Crystal & Symmetry & Case & Method & Remark & Result & measured \\
\hline
In5AlP6 (indium aluminum phosphide) & P-4m2, tetragonal & - & GGA-PBEsol & - & bulk modulus 70 GPa & - \\
rhombohedral Bi2Se3 & R-3m & -2% biaxial strain in the (0001) plane & PBE+D3(BJ) & - & energy relative to the unstrained cell 6.124 meV/atom; mean in-plane stress, positive in tension -1.762 GPa & - \\
RhCuAl2 & P4/mmm & - & GGA-PBE & - & volume 13.5 Å³ per atom & - \\
tetragonal SrWO4 & - & - & GGA-PBE & - & calculated smallest direct gap 4.366 eV & - \\
CsRbCl2 & P-3m1 & +3% biaxial strain in the (0001) plane, other dimensions held & PBE0 & - & calculated band gap 6.84 eV & - \\
Co4GeSi3 & R3 & -1% biaxial strain in the (0001) plane & r2SCAN meta-GGA & - & volume 10.8 Å³ per atom & - \\
Nb4RuAlC2 (niobium ruthenium aluminum carbide) & P-3m1, trigonal & - & DFT-LDA & - & volume 13.7 Å³ per atom & - \\
Co2PCl & P-4m2, tetragonal & - & PW91 & - & magnetic moment 0.35 μB per atom & - \\
rock salt KF & - & - & MACE-MPA-0 (machine-learned potential) & - & volume 19.9 Å³ per atom & volume 19.11 Å³/atom (diffraction) \\
TiB & Pnma & +2.25% shear strain between [001] and [010] & revTPSS & - & density of states within about 0.2 eV of the Fermi level 0.480 states/eV per atom & - \\
V12AlSn3 intermetallic & Pmmm, orthorhombic & pressure: 5 GPa & GGA-PBE & doubtful & density of states within about 0.4 eV of the Fermi level 1.253 states/eV per atom & - \\
ordered SnSe0.4Te0.6 & R-3m, rhombohedral & - & GGA-PBEsol & - & volume 29.1 Å³ per atom & - \\
Cs2SnI6 (cesium tin iodide) & Fm-3m, cubic & uniaxially strained by -2% along [001] & GGA-PBEsol & - & energy relative to the unstrained cell 0.379 meV/atom; uniaxial stress, positive in tension -0.156 GPa & - \\
ordered Ba0.5Ca0.5Hf0.5Zr0.5O3 & Pmmm, orthorhombic & - & MACE-MPA-0 (machine-learned potential) & - & lowest optical phonon at the zone centre (negative if imaginary) -140.8 cm⁻¹ & - \\
AlTaN2O & Fmmm, orthorhombic & - & optB88-vdW & - & formation energy -1.30 eV per atom & - \\
rock-salt SnSb & Fm-3m & +1% biaxial strain in the (001) plane & GGA-PBEsol & - & volume 28.6 Å³ per atom & unstrained SnSb (Fm-3m): volume 28.79 Å³/atom (diffraction) \\